formula  space group  case  observed  theory  result
Pt3 Si2 Sr1  P6/mmm, hexagonal  on the lattice of SrPt3Ga2  -  HSE  lowest q = 0 optical phonon frequency ν_opt (minus sign if imaginary) -91.59 1/cm
Ag3CuIn2  Pm  -  -  GGA-PBEsol  lattice parameter along the a axis 3.094 angstrom; b-axis length 4.607 angstrom; unit cell dimension c 7.478 angstrom; crystallographic density D_x 9.819 g/cc; average nearest-neighbor distance ⟨d_NN⟩ 2.828 angstrom; mean separation ⟨d⟩ between copper and its 12 closest neighbors 2.884 angstrom
D022 tantalum trialuminide  -  +1% biaxial strain in the (001) plane  unstrained TaAl3 (I4/mmm): volume = 15.75 Å³/atom (293 K, diffraction)  MACE-MPA-0 (machine-learned potential)  average volume per atom 15.5 Å³/atom
Bi1 Cu2 La1 O2 Se2  P4mm, tetragonal  +1% biaxial strain in the (100) plane  -  LC-ωPBE  calculated minimum direct band gap 5.369 eV
P1 Rh1 Zr1  F-43m, cubic  -  -  PET-OMat-S+D3(BJ) (machine-learned potential)  formation energy from the elements -1.05 eV/atom
Na2 S1 Sn1 Te2  P3m1, trigonal  -  -  HSE  average volume per atom 27.6 Å³/atom
AlB4P4Sb  Imm2  -  -  GGA-PBEsol  density of states N(E) averaged over approximately E_F ± 0.2 eV 0.059 states/eV per atom; VRH shear modulus G 94.83 GPa; polycrystalline Young's modulus (Hill) 228.9 GPa; Voigt-Reuss-Hill Poisson ratio ν_VRH 0.207; empirically estimated Vickers hardness 14.32 GPa; longitudinal wave velocity of the polycrystalline aggregate 8.375 km/s
LaAuZn3  I4mm  on the lattice of SrAuZn3  -  r²SCAN  density of states N(E) averaged over approximately E_F ± 0.2 eV 0.684 states/eV per atom; unscreened plasma energy averaged over polarisation directions 5.185 eV; intraband plasma frequency ω_p (E ∥ ab) 5.468 eV; ω_p ∥ c 4.565 eV; orientationally averaged ρλ figure of merit 10.57 10⁻¹⁶ Ω m²; ab-plane ρ × λ 9.125 10⁻¹⁶ Ω m²
Ba2 Mg1  I4/mmm, tetragonal  -  -  r²SCAN  formation energy from the elements -0.04 eV/atom
C4 Hf2 Si1 Ti1  P3m1, trigonal  -  -  GGA-PBEsol  elastic Debye temperature θ_D 351.6 K
Ac1 Al1 O4 Sr1  I4mm, tetragonal  -  -  r2SCAN+D4  calculated electronic band gap 3.70 eV
As1 Ti6  P-31m, trigonal  -  -  GGA-PBEsol  average volume per atom 18.0 Å³/atom